First-principles data

## ScHfCoNi [F4̄3m, No. 216], applied [001]–[110] shear of +1.12%
HSE results
density of states within about 0.2 eV of the Fermi level: 0.517 states/eV per atom
mean Fermi velocity: 5.381 10⁵ m/s
energy relative to the unstrained cell: 0.402 meV/atom
shear stress: 0.716 GPa

## C₁₂H₁₁Cl₃CoN₆ [P1̄, No. 2], pressurized to 0.5 GPa
r²SCAN+D3(BJ) results
lowest optical phonon at the zone centre (negative if imaginary): 20.82 cm⁻¹

## As₄Te₅ [P2₁/m, No. 11], pressurized to 1.5 GPa
HSE06+D3 results
volume: 30.3 Å³ per atom

## CaNiSi₂ [P6₃/mmc, No. 194]
HSE results
remark: without LO-TO splitting
top optical phonon: 340 cm⁻¹

## Hf₈Ru₃Zn [P4/mmm, No. 123]
optB86b-vdW results
remark: doubtful: it includes the strain energy of another functional's geometry
energy of formation: -0.40 eV per atom

## Mg₂LaTaO₆ [R3̄, No. 148], uniaxial ε_[112̄0] = +3%, ε_⊥ = 0
DD-RSH-CAM results
computed smallest direct gap: 6.890 eV

## Cd₄Se₃Te [Cm, No. 8]
r²SCAN results
computed band gap: 0.83 eV

## VPbO₂ [R3̄m, No. 166]
r²SCAN results
computed band gap: 0.00 eV

## Ca₃Fe₂CuO₈ [Pmmm, No. 47]
HSE results
largest spin moment on one atom: 3.715 μB

## CaAuBi [P4/nmm, No. 129]
r²SCAN results
volume: 27.3 Å³ per atom
experimental value: CaAuBi (F-43m): volume 26.80 Å³/atom (diffraction)

## Ba2AsBr [R-3m]
rSCAN results
volume: 38.9 Å³ per atom

## orthorhombic copper cadmium germanium sulfide, uniaxial [001] strain of -1.6%
HSE results
computed band gap: 1.81 eV
experimental value: unstrained Cu2CdGeS4 (orthorhombic wurtzite-like, Pmn21): band gap 2.05 eV (quoted from earlier experiment)

## vanadium(IV) oxide [Fmm2, No. 42]
LDA+U results
density of states within about 0.2 eV of the Fermi level: 0.092 states/eV per atom
spin polarisation near the Fermi level: 99.97 %
largest spin moment on one atom: 0.913 μB

## Mg2HfGeO6 [R3], +3.6% uniaxial strain along [0001], other dimensions held
WC results
hole mass (harmonic mean over directions): 1.528 m_e

## SmTi2AlN [P4/mmm]
PET-OMat-S (machine-learned potential) results
lowest optical phonon at the zone centre (negative if imaginary): -53.96 cm⁻¹

## Sc₃PtAu₂ [P4/mmm, No. 123], keeping the Sc₃PtNi₂ lattice
MACE-MPA-0 (machine-learned potential) results
shear modulus (Hill average): 51.67 GPa
Young's modulus (Hill average): 144.0 GPa
elastic constant C11: 260.4 GPa
elastic constant C12: 209.4 GPa
elastic constant C13: 207.4 GPa
elastic constant C33: 264.4 GPa

## IrNi₃Au₆Al₂ [P3m1, No. 156]
r²SCAN+rVV10 results
density of states within about 0.4 eV of the Fermi level: 0.611 states/eV per atom

## Al₄PAsSb₂ [I4̄2m, No. 121]
GGA-PBEsol results
mean electron mass: 0.31 electron masses

## GdAu₂Pb [Fm3̄m, No. 225]
TASK results
computed band gap: 0.00 eV

## CaAg₂PbSSe₃ [P1, No. 1], pressurized to 0.5 GPa
r²SCAN results
density of states within about 0.2 eV of the Fermi level: 0.460 states/eV per atom

## orthorhombic stannous selenide [Pnma, No. 62], uniaxial [001] strain of +1.5%
r²SCAN+rVV10 results
mean electron mass: 0.24 electron masses

## Sn₂PtS₆ [P3̄m1, No. 164]
r²SCAN+rVV10 results
mean electron mass: 0.45 electron masses

## TiTaNiAl5 [P4/mmm]
SevenNet-0 (machine-learned potential) results
elastic constant C11: 160.5 GPa
elastic constant C12: 174.9 GPa
elastic constant C13: 103.3 GPa
elastic constant C33: 188.8 GPa
elastic constant C44: 25.48 GPa

## Ta2Zn [Fmmm], -1% uniaxial strain along [010]
WC results
density of states within about 0.2 eV of the Fermi level: 0.811 states/eV per atom
mean Fermi velocity: 4.416 10⁵ m/s